compound, space group, case, theory, remark, calculated band gap [eV], measured
Y2InN3, P-3m1, at 15 GPa, HSE06+D3(BJ)-ATM, -, 2.3, -
Na3AsSe4, I-43m, -, GW (G0W0 from PBE), -, 1.7, -
Ba2InSbSe5, Cmc2_1, under biaxial strain of +1.5% in the (001) plane, HSE06@PBE, -, 1.3, unstrained Ba2InSbSe5 (Cmc21): band gap 1.92 eV (powder)
Ba2ZrTiO6, Fm-3m, under biaxial strain of +1.6% in the (110) plane, r2SCAN, -, 2.7, "unstrained Ba2ZrTiO6 (alloy, Pm-3m): band gap 3.3 eV (diffuse reflectance)"
NaLiTaNbO6, R3, -3% biaxial strain in the (11-20) plane, HSE06@PBE, -, 5.0, -
C5Si7, Cm, -, PBEsol, -, 0.0, -
CrS2, Pnnm, -, PBE, -, 0.0, -
HfTaSi, Amm2, under uniaxial strain of +3% in the [010] direction, PBEsol, -, 0.0, -
Hf3S4Se2, P3m1, -, PBE+D3(BJ), -, 0.5, -
ZrSnS2Se2, P-3m1, -, LDA, -, 0.0, -
Ni10Zn3Si3, Amm2, -, r2SCAN, -, 0.0, -
In6NP3Sb2, P3m1, -0.8% uniaxial strain along [1-100], rSCAN, -, 0.0, -
Zn2As2O7, C2/m, lattice parameters set to Zn2V2O7 values, LDA, doubtful: it relaxed to a cell whose proportions differ from the given one's by over 8%, 1.9, -
GaTaSe4, P2/m, under uniaxial strain of +3% in the [001] direction, rev-vdW-DF2, -, 0.0, -
MgZnW2O8, P2, -, PBE0@PBE, -, 5.6, -
CuAu-ordered Ga2AsP, P-4m2, lattice parameters set to Al2AsP values, PBE0, -, 2.4, "unstrained GaP0.5As0.5 (alloy, F-43m): band gap 2.05 eV"
Fe3TlTe3, P6_3/m, -, PBEsol, -, 0.0, -
Cs2FBr, P4/mbm, -, HSE06@PBE, -, 5.3, -
CdHgAsBr, R3m, under uniaxial strain of -3.6% in the [0001] direction, PBEsol, -, 0.0, -
ScGe2SbTe5, P3m1, -, HSE03, -, 0.6, -
HfGeO4, P-4m2, at 16 GPa, PBE0@PBE, -, 3.5, -
CdZnSeTe, Pmm2, "(100) plane strained biaxially by -2.4%, remaining dimensions unchanged", B3LYP, -, 1.9, -
Hg5S2Se2Te, Imm2, +1.5% [010]/[100] shear strain, PBEsol, -, 0.0, -
Te3MoO12, P4, lattice parameters set to W3MoO12 values, PBE, -, 0.2, -